Simulation summary

[r2SCAN] MgB4 in Pnma: ρ_calc = 2.53 g cm⁻³, ΔE vs. competing phases = -5 meV atom⁻¹, cohesion energy = 5.45 eV per atom; vs observed: density = 2.495 g/cm³ (pycnometry)
[r2SCAN] Mn₃GaN in Pm3̄m, No. 221: average volume per atom = 12.7 A^3/atom; vs observed: volume = 11.85 Å³/atom (diffraction)
[LDA] L12 Pt₃Sn in Pm3̄m, No. 221, neutral vacancy on the platinum sublattice, Pt-rich: ΔEf = 0.69 eV
[derived from r2SCAN, and from the RPA on the lowest face (on RPBE's orbitals, with r2SCAN's relaxation)] GaSbO₄ in Cmmm, No. 65: Griffith fracture toughness (RPA) = 0.612 MPa √m
[r2SCAN] Zr2AlSi in Amm2: elongation of the equilibrium morphology = 1, flatness of the Wulff construction = 1.1, area fraction of the dominant facet family in the Wulff shape = 53 %, average surface energy of the equilibrium crystal shape = 1.899 J/m^2, 5 nm particle formation energy = -0.496 eV per atom, sphericity of the Wulff shape = 0.93
[r2SCAN+U+rVV10] Cu₂VO₃(PO₄) in P1̄, No. 2: net magnetic moment μ = 0.00 Bohr magnetons per atom
[r2SCAN, against HSE06's band edges] monoclinic Cu₂SiS₃, substitutional rhodium impurity at the silicon site: depth of the donor charge transition level from the CBM = 1.64 eV, acceptor energy level EA measured from the top of the valence band = 1.30 eV, deepest defect energy level (above the VBM or below the CBM, whichever is closer) = 1.15 eV, defect emission peak energy = 1.21 eV, classical capture barrier height in the configuration coordinate diagram = 4.03 eV
[r2SCAN] Zr₄Ni₂N in Fd3̄m, No. 227: ρ_calc = 7.29 g cm⁻³, ΔE vs. competing phases = 37 meV atom⁻¹, cohesion energy = 6.09 eV per atom, DOS at the Fermi level = 0.64 per eV per atom